Computed values

Pd2RhAl3 in P-3m1, #164; DFT (r2SCAN); longitudinal wave velocity of the polycrystalline aggregate 5.619 km/s; isotropic aggregate VS 2.473 km/s; elastic Debye temperature θD 345.7 K
Pt2Se3Te in P3m1, #156, +2% uniaxial strain along [1-100], other dimensions held; optPBE-vdW; average DOS within approximately ±0.2 eV of the Fermi level 0.311 states/eV per atom; E_strain 3.929 meV per atom; uniaxial stress (tension positive) 2.757 GPa
hexagonal tungsten carbide, +1.5% biaxial strain in the (11-20) plane; DFT-PBEsol; cell volume per atom 10.5 Å3/atom; vs experiment: unstrained WC (P-6m2): volume = 10.38 Å³/atom (300 K, diffraction)
CsRbK2Cd4As4 in C2/m, +2.4% uniaxial strain along [001]; DFT-PBEsol; cell volume per atom 31.3 Å3/atom
HfS3 (hafnium trisulfide) in P21/m, #11, +2% uniaxial strain along [100]; PET-OMat-S+D3(BJ) (machine-learned potential) (remark: without LO-TO splitting); top zone-centre optical mode 516 1/cm; vs experiment: unstrained HfS3 (monoclinic P2_1/m, P21/m): highest zone-centre phonon = 524 cm⁻¹ (single crystal, 300 K, Raman)
Ag2Zn2AlGaTe6 in P1, #1, at 1.5 GPa; hybrid DFT (HSE06); cell volume per atom 29.4 Å3/atom
MgHgZn2S4 in R3m, #160, +1.2% biaxial strain in the (0001) plane; PET-MAD-S 1.6+D3(BJ) (machine-learned potential); cell volume per atom 21.8 Å3/atom
Hf2CoSn3 in Cmmm, #65; hybrid DFT (HSE06); cell volume per atom 23.0 Å3/atom
Li2MgZn in Fm-3m, #225; LAK; average DOS within approximately ±0.2 eV of the Fermi level 0.328 states/eV per atom; avg. Fermi velocity vF 10.29 10⁵ m/s
TlF in P4/nmm; AFQMC; E_coh 3.396 eV/atom; vs experiment: TlF (Pbcm): cohesive energy = 582 kJ/mol (heats of formation)
Sc4In2AlN7 in R3m, #160; AM05; calculated energy band gap 0.89 eV
LiAg2SbS4 in I-4, #82, -1% uniaxial strain along [110]; SOGGA11; E_strain 0.463 meV per atom; uniaxial stress (tension positive) -0.411 GPa
Hf2GaC in P63/mmc, #194; rev-vdW-DF2; enthalpy of formation -0.83 eV/atom
CdSiN2 in I-42d; SOGGA; cell volume per atom 11.7 Å3/atom
Sc2Nb2SnGe in Imma; HISS+SOC; cell volume per atom 20.2 Å3/atom
ZnLu2O4 in Fd-3m, #227; DFT-PBEsol; frequency of the lowest Γ-point optical mode (negative values denote imaginary frequencies) 38.88 1/cm